| Crystal | Symmetry | System | Functional | Remark | Result | experiment |
|---|---|---|---|---|---|---|
| germanium diselenide (GeSe₂) | #164 | on the lattice of TiSe2 | PBE+D3(BJ) | - | nearest-neighbor distance averaged over all atoms 2.534 Å; average distance from the Ge site to its 6 nearest neighbors 2.534 Å | - |
| Cs6ZnSnS6 | Cm | -2.4% biaxial strain in the (100) plane | DFT (PBEsol) | - | calculated Eg (direct) 1.946 eV | - |
| MnFe₂PdB₂ | #35 | - | SevenNet-l3i5 (machine-learned potential) | - | lowest zone-center optical phonon frequency (negative if imaginary) -119.9 1/cm | - |
| SrTbMn₄O₇ | #9 | - | PBE+U | - | length of lattice vector a 6.382 Å; unit cell dimension b 11.19 Å; lattice constant c 10.46 Å; cell angle beta (conventional cell) 91.30 degrees | - |
| alpha-chromia | - | -1% biaxial strain in the (10-10) plane | r2SCAN meta-GGA | doubtful | orientationally averaged effective hole mass (harmonic average) 2.885 mₑ | - |
| cubic perovskite lanthanum aluminate | - | +2% biaxial strain in the (001) plane | PET-MAD-S 1.6 (machine-learned potential) | - | ΔE vs. the undeformed cell 9.656 meV/atom; mean in-plane stress (negative in compression) 6.892 GPa | - |
| NbMo₂VS₈ | #187 | - | DFT-LDA | - | N(E) within ~0.4 eV of EF 0.382 states/eV per atom; largest atomic spin magnetic moment 0.000 μ_B | - |
| W₃MoCrN₅ | #156 | +1% uniaxial strain along [0001], other dimensions held | DFT (PBEsol) | doubtful | largest atomic spin magnetic moment 0.565 μ_B | - |
| Ga₂Al₂GeO₈ | #12 | at 1.5 GPa | DFT (PBEsol) | - | electron effective mass m* 0.34 mₑ | - |
| Ti₂WC₂Si | #186 | - | DFT (PBE) | - | volumetric mass density 7.668 g/cm³; nearest-neighbor distance averaged over all atoms 2.208 Å; length of lattice vector a 3.084 Å; lattice constant c 17.44 Å; average distance from the W site to its 3 nearest neighbors 2.124 Å | - |
| Y₃ScCu₄ | #229 | - | DFT (PBE) | - | length of lattice vector a 6.861 Å; volumetric mass density 5.820 g/cm³; nearest-neighbor distance averaged over all atoms 2.971 Å | - |
| tungsten mononitride (WN) | #186 | - | r2SCAN meta-GGA | - | volumetric mass density 14.07 g/cm³; nearest-neighbor distance averaged over all atoms 1.993 Å; length of lattice vector a 2.896 Å; lattice constant c 6.430 Å; average distance from the W site to its 4 nearest neighbors 2.052 Å | WN (phase not stated): density = 15940 kg/m³, or 15.94 g/cm³ |
| InGaScAlO6 | Cm | +1.5% biaxial strain in the (001) plane | DFT (PBEsol) | - | calculated band gap Eg 2.48 eV | - |
| zinc silicon nitride (ZnSiN₂) | #156 | - | DFT (PBEsol) | without LO-TO splitting | ω_max(Γ) 1000 1/cm | - |
| WCrO₆ | #99 | - | DFT (PBE) | - | lowest zone-center optical phonon frequency (negative if imaginary) -663.9 1/cm | - |
| ordered In₀.₅Ga₀.₅S₀.₃₇₅Se₀.₆₂₅ | #156 | - | PBE+D3(BJ) | without LO-TO splitting | ω_max(Γ) 308 1/cm | - |
| Ru₄CoNiAl₆ | #65 | - | optB86b-vdW | - | magnetization M 0.04 Bohr magnetons per atom | - |
| Fe₃SSe₂ | #129 | +1.6% biaxial strain in the (001) plane | rev-vdW-DF2 | - | out-of-plane strain normal to (001) -1.770 % | - |
| PdPt₃Te₄ | #8 | +1% biaxial strain in the (010) plane | PBE+D3(BJ) | - | volume per atom 22.5 Å^3/atom | - |
| ordered Mg₀.₅Zn₀.₅Te | #156 | +1.6% biaxial strain in the (0001) plane | DFT (PBEsol) | without LO-TO splitting | ω_max(Γ) 255 1/cm | - |
| CrC₂ | #191 | on the lattice of CrB2 | DFT (PBE) | - | magnetization M 0.71 Bohr magnetons per atom | - |
| Hf2TiS6 | P-3m1 | - | PBE+D3(BJ) | - | length of lattice vector a 3.530 Å; lattice constant c 17.02 Å; volumetric mass density 5.399 g/cm³; nearest-neighbor distance averaged over all atoms 2.497 Å; shortest Ti–neighbor distance in the first coordination shell 2.448 Å; maximum first-shell bond length around titanium 2.448 Å | - |
| Pt₂BeGa | #225 | - | WC | - | volume per atom 13.3 Å^3/atom | - |
| ordered In₀.₇₅Al₀.₂₅P₀.₂₅As₀.₇₅ | #160 | +0.75% biaxial strain in the (0001) plane | DFT-LDA | - | length of lattice vector a 4.194 Å; lattice constant c 40.60 Å; volumetric mass density 5.052 g/cm³; nearest-neighbor distance averaged over all atoms 2.522 Å; shortest P–neighbor distance in the first coordination shell 2.524 Å; maximum first-shell bond length around phosphorus 2.551 Å | - |
| anti-Ruddlesden-Popper Ca₄Sb₂O | - | -3% biaxial strain in the (001) plane, other dimensions held | PET-OMat-S (machine-learned potential) | - | lowest zone-center optical phonon frequency (negative if imaginary) 48.90 1/cm | - |
| RuCoSi₂Sb₂ | #160 | +1% biaxial strain in the (0001) plane, other dimensions held | DFT (PBEsol) | - | N(E) within ~0.2 eV of EF 0.326 states/eV per atom; ΔE vs. the undeformed cell 3.007 meV/atom; mean in-plane stress (negative in compression) 2.807 GPa | - |
| platinum (Pt) | #225 | - | r2SCAN meta-GGA | - | single-crystal elastic constant C44 54.94 GPa; Poisson's ratio (Hill) 0.414; polycrystalline longitudinal sound velocity 4.001 km s⁻¹; S-wave velocity of the polycrystalline material 1.534 km s⁻¹; Debye temperature ΘD from the average sound velocity 208.8 K | C44 = 76.5 GPa (fcc), Poisson's ratio = 0.39, longitudinal speed of sound = 3.96 km/s (298 K), transverse speed of sound = 1690 m/s (fcc), Debye temperature = 225 K |
| TiNbGe₂Si₂ | #5 | -0.5% uniaxial strain along [100] | DFT (PBEsol) | - | volume per atom 14.8 Å^3/atom | - |
| CuPt-ordered In₀.₅Ga₀.₅Sb | - | +1.2% biaxial strain in the (0001) plane | PET-OMat-S (machine-learned potential) | without LO-TO splitting | ω_max(Γ) 190 1/cm | - |
| WMoAl10 | P312 | - | DFT (PBE) | - | length of lattice vector a 4.910 Å; lattice constant c 8.882 Å; volumetric mass density 4.921 g/cm³; nearest-neighbor distance averaged over all atoms 2.753 Å; shortest W–neighbor distance in the first coordination shell 2.754 Å; maximum first-shell bond length around tungsten 2.835 Å | - |
| Cu₂BiSbS₄ | #11 | - | PBE+D3(BJ) | - | volume per atom 20.7 Å^3/atom | - |
| antiferrodistortive strontium titanate | - | +1.5% biaxial strain in the (001) plane | rigid-ion Morse (force field) | doubtful: this method may have relaxed the cell to another structure than the given one; without LO-TO splitting | ω_max(Γ) 695 1/cm | unstrained SrTiO3 (cubic perovskite, Pm-3m): highest zone-centre phonon = 544 cm⁻¹ (single crystal, 300 K, infrared ellipsometry) |